Computed values

crystal & symmetry & functional & remark & result & observed \\
\hline
vanadium diboride & P6$_3$/mmc, no. 194 & DFT-r2SCAN & - & mean atomic volume 8.3 Å³/atom & VB2 (P6/mmm): volume = 7.93 Å³/atom (295 K, diffraction) \\
Fe$_6$Al$_3$VSi$_2$ & Cmmm, no. 65 & PET-OMat-S (machine-learned potential) & without LO-TO splitting & top zone-centre optical mode 392 1/cm & - \\